DFT-PBE run on LiI [P63mc], Cl substituting for I, 1 in 18 finished: computed widest gap in the density of states around E_F = 4.341 eV, computed ε(lowest unoccupied) − ε(highest occupied) = 4.341 eV [experiment: LiI (P63mc): optical gap 6.12 eV (film, exciton spectrum)]
DFT-PBE run on Nb2W3 [Fmmm], neutral W vacancy (14-fold site), 35-atom cell finished: density of states within about 0.4 eV of the Fermi energy = 0.668 states/eV per atom
r2SCAN+rVV10 run on K2NiO2 [I4/mmm], with -1% equibiaxial strain applied parallel to (001) finished: highest spin magnetic moment among all atomic sites = 1.292 μB
PBE+D4 run on GaAl2In2Sb5 [Cm] finished: volume per atom = 31 Å^3/atom
DFT-PBE run on L10 MnGa, (110) surface, film thickness 5.7 Å finished: density of states within about 0.2 eV of the Fermi energy = 0.830 states/eV per atom, spin polarisation of the electronic states near the Fermi level = 0.71 %, highest spin magnetic moment among all atomic sites = 3.126 μB
rev-vdW-DF2 run on CrTaSe4 [Pmn21] finished: cell length a = 3.500 Å, cell length b = 5.991 Å, cell length c = 12.45 Å, theoretical density = 6.983 g/cm^3, mean nearest-neighbour (NN) spacing = 2.516 Å, mean interlayer spacing ⟨d⟩ = 6.223 Å
DFT-PBE run on β-Si3N4 [P63/m] finished: formation energy per atom = -1.1 eV per atom [experiment: formation enthalpy -828 kJ/mol, or -1.226 eV/atom (powder, 298.15 K, fluorine combustion calorimetry)]
optB88-vdW run on RhPb2 [I4/mcm], (101) surface, film thickness 11.0 Å finished: vacuum work function = 4.1 eV
DFT-HSE06 run on CrNbO4 [I-4m2], N dopant on an O site (next to 1 Cr and 2 Nb), doped with 25% nitrogen finished: total spin moment m_s of the cell = 2 μB, highest spin magnetic moment among all atomic sites = 2.296 μB
PBE+D3 run on CdHgZnTe3 [P1] (remark: doubtful: it includes the strain energy of another functional's geometry) finished: formation energy per atom = -0.3 eV per atom
DFT-PBEsol run on Sb3V3N8 [R3], Ge dopant on a N site (next to 3 V), 1 in every 16 substituted finished: total spin moment m_s of the cell = 0.926 μB, highest spin magnetic moment among all atomic sites = 0.121 μB
DFT-r2SCAN run on Si4C3Ge [P-43m], B substituting for Si, 1 in 32 finished: cell length a = 4.643 Å, average distance from the dopant site to its 4 nearest neighbors = 1.871 Å, relative change in mean atomic volume = -1.122 %